Simulation summary

LDA gives L12 MnPt3 a net magnetic moment μ of 1.02 Bohr magnetons per atom. In experiments on it, the saturation moment per atom is 1.01 μB (Cu3Au type, 0 K, ordered state).
PBE+D3(BJ) predicts that NaH2N (No. 138) has a minimum optical phonon frequency ω_min at the Γ point (imaginary modes negative) of 99.72 cm⁻¹, a ⟨ε_∞⟩ of 2.950, a direction-averaged n(0) of 1.718 and a Δn (n_e − n_o) of -0.112.
rev-vdW-DF2 predicts that Ge4SSe3 (No. 6) has a cell volume per atom of 22.8 A^3/atom.
r2SCAN gives Hf3Cu4Ge2 (No. 189) (uniaxial strain ∥ [11-20]: +1.2%) a cell volume per atom of 15.4 A^3/atom.
LDA predicts that RbFeF4 (No. 123) has a net magnetic moment μ of 0.00 Bohr magnetons per atom.
PBEsol predicts that Na4FeO3 (No. 9) (under uniaxial strain of +2% in the [001] direction, other dimensions fixed) has a largest single-site spin moment (m_max) of 3.027 μ_B, an energy relative to the unstrained structure of 1.258 meV per atom and a uniaxial stress (tension positive) of 1.354 GPa.
r2SCAN predicts that KCoF3 (P4/mmm) (at 4.5 GPa) has a cell volume per atom of 12.5 A^3/atom. In the lab, KCoF3 (Pm-3m) at ambient pressure shows a volume of 13.49 Å³/atom (diffraction).
HSE06@PBE predicts that Zn3SeTe2 (No. 156) ((0001) plane strained biaxially by -2%) has a calculated energy gap of 1.43 eV.
r2SCAN gives Si3GeO8 (No. 47) (uniaxial strain ∥ [100]: +1%) a lattice parameter along the a axis of 2.751 Å, a b-axis length of 5.970 Å, a cell parameter along the c axis of 6.001 Å, a density ρ of 4.800 g/cm^3, an avg. NN distance r_NN of 1.787 Å and a shortest O–neighbor distance in the first coordination shell of 1.763 Å.
PBE gives a two-dimensional (2D) nanosheet of InGaS2 (ΔL/L_0 = +3% along the in-plane direction orthogonal to a shortest lattice vector, other dimensions clamped) (remark: doubtful) an E_vac − E_CBM of 4.38 eV.
mBJ predicts that MgZnO2 (No. 166) has an effective mass of electrons of 0.39 mₑ.
r2SCAN gives cubic CsGeCl3 (Pm-3m) (remark: without LO-TO splitting) a highest phonon wavenumber at q = 0 (without LO–TO splitting) of 120 cm⁻¹. As measured, CsGeCl3 (R3m) has a highest zone-centre phonon of 237 cm⁻¹ (powder, unpolarised Raman).
PBEsol gives GaAlN2 (No. 166) (under an applied pressure of 3 GPa) a calculated energy gap of 2.39 eV.
PBE gives Mn2BiBr (No. 156) a cell volume per atom of 25.0 A^3/atom.
PBE predicts that a two-dimensional (2D) nanosheet of Bi4S3Te3 (+1% in-plane uniaxial strain perpendicular to the shortest lattice vector) (remark: doubtful) has a valence band maximum below the vacuum level of 5.33 eV.
PBEsol gives YScIn2N4 (No. 166) a lattice parameter along the a axis of 3.331 Å, a cell parameter along the c axis of 31.55 Å, a density ρ of 6.896 g/cm^3 and an avg. NN distance r_NN of 2.318 Å.